Computed values

Formula & Symmetry & System & Functional & Volume [Å³ per atom] & measured \\
\hline
ZnAl$_6$SiN$_8$ & Pm, monoclinic & +1.5% isotropic strain within the (010) plane & DFT (PBE) & 10.9 & - \\
Bi$_2$WO$_6$ (bismuth tungsten oxide) & Aea2, orthorhombic & - & PET-OMAD-S (machine-learned potential) & 13.8 & Bi2WO6 (Pca21): volume 13.55 Å³/atom (diffraction) \\
TiSiC2 & P63mc & - & DFT (PBEsol) & 11.6 & - \\
K$_6$ZnS$_4$ (potassium zinc sulfide) & P6$_3$mc, hexagonal & uniaxial [11$\bar{2}$0] strain of -0.75% & MACE-MPA-0 (machine-learned potential) & 29.4 & - \\
wurtzite InN & P63mc & - & PET-OMAD-S+D3(BJ) (machine-learned potential) & 15.2 & volume 15.39 Å³/atom (diffraction) \\
HfTiGe2Si2 & C2 & - & DFT (PBE) & 16.2 & - \\
Ni-Pb compound NiPb$_2$ & Pnnm, orthorhombic & - & DFT (PBE) & 24.4 & - \\
Ca3AsSb & Pmm2 & - & PET-OMAD-S (machine-learned potential) & 35.1 & - \\
WTiO$_4$ (tungsten titanium oxide) & Cmmm, orthorhombic & - & PET-MAD-S 1.6 (machine-learned potential) & 10.8 & - \\
Rb2PdC2 & P-3m1 & +0.75% biaxial strain in the (0001) plane & PET-MAD-S 1.6+D3(BJ) (machine-learned potential) & 26.0 & unstrained Rb2PdC2 (P-3m1): volume 26.30 Å³/atom (diffraction) \\
Mn-Ni-Sn compound Mn$_2$NiSn & Ama2, orthorhombic & - & PET-OMat-S (machine-learned potential) & 14.1 & - \\
Ta2Nb2AsP3 & Pmm2 & +1.2% uniaxial strain along [100] & r2SCAN meta-GGA & 16.3 & - \\